Computed values

zinc-blende CdTe (space group F-43m)
functional: DFT-PBEsol
remark: without LO-TO splitting
maximum zone-center phonon frequency (no LO-TO splitting): 143 cm⁻¹
observed: highest zone-centre phonon = 141 cm⁻¹ (Raman scattering)

T2-MgAl2C2 (space group P-3m1), -3% uniaxial strain along [11-20]
functional: DFT-PBEsol
remark: without LO-TO splitting
maximum zone-center phonon frequency (no LO-TO splitting): 678 cm⁻¹

Ba2N (space group R-3m), under biaxial strain of +3% in the (0001) plane, other dimensions fixed
functional: optB88-vdW
remark: without LO-TO splitting
maximum zone-center phonon frequency (no LO-TO splitting): 300 cm⁻¹

IrRu5 (space group R32)
functional: DFT-r2SCAN
remark: without LO-TO splitting
maximum zone-center phonon frequency (no LO-TO splitting): 255 cm⁻¹

baddeleyite O2Ti
functional: PET-OMAD-S (machine-learned potential)
remark: without LO-TO splitting
maximum zone-center phonon frequency (no LO-TO splitting): 773 cm⁻¹
observed: O2Ti (rutile, P42/mnm): highest zone-centre phonon = 826 cm⁻¹ (single crystal, B2g mode)

AgTa2 (space group P-3m1)
functional: DFT-PBEsol
remark: without LO-TO splitting
maximum zone-center phonon frequency (no LO-TO splitting): 150 cm⁻¹

AlB2N2P (space group I-4m2)
functional: DFT-PBEsol
remark: without LO-TO splitting
maximum zone-center phonon frequency (no LO-TO splitting): 936 cm⁻¹

hexagonal B2Hf
functional: DFT-PBEsol
remark: without LO-TO splitting
maximum zone-center phonon frequency (no LO-TO splitting): 825 cm⁻¹

OZn (space group F-43m), under biaxial strain of -1.2% in the (001) plane
functional: PET-OMat-S+D3(BJ) (machine-learned potential)
remark: without LO-TO splitting
maximum zone-center phonon frequency (no LO-TO splitting): 392 cm⁻¹
observed: OZn (P63mc): highest zone-centre phonon = 552 cm⁻¹ (the silent B1 mode, at 10 K, by inelastic neutron scattering, on a single crystal)

Au2InSb (space group P-6m2)
functional: PET-MAD-S 1.6 (machine-learned potential)
remark: without LO-TO splitting
maximum zone-center phonon frequency (no LO-TO splitting): 160 cm⁻¹

rock-salt ILi, -2% axial strain in the [001] direction
functional: MACE-MPA-0 (machine-learned potential)
remark: without LO-TO splitting
maximum zone-center phonon frequency (no LO-TO splitting): 142 cm⁻¹
observed: ILi (Fm-3m): highest zone-centre phonon = 144 cm⁻¹ (film, far-infrared transmission)

TiCuAl2 (space group P-6m2)
functional: DFT-PBEsol
remark: without LO-TO splitting
maximum zone-center phonon frequency (no LO-TO splitting): 339 cm⁻¹